Computed values

compound & symmetry & theory & V/N [Å³/atom] & experimental value \\
\hline
rhombohedral In$_2$S$_2$Te & R3m & vdW-DF2 & 28.6 & - \\
zinc-blende CdS & F-43m & PET-OMat-S (machine-learned potential) & 26.1 & volume 24.81 Å³/atom (diffraction) \\